Task: estimate the SevenNet-l3i5 (machine-learned potential) result for Sc2Pd5PtSi (space group Cm).
Answer: Debye temperature (elastic) 216.9 K

Task: estimate the DFT (PBEsol) result for ZrIrGe (space group Pnma).
Answer: Debye temperature (elastic) 374.2 K
Measurements on ZrIrGe (Pnma) find a Debye temperature of 374 K (polycrystal, calorimetric, T^3 term of low-temperature specific heat).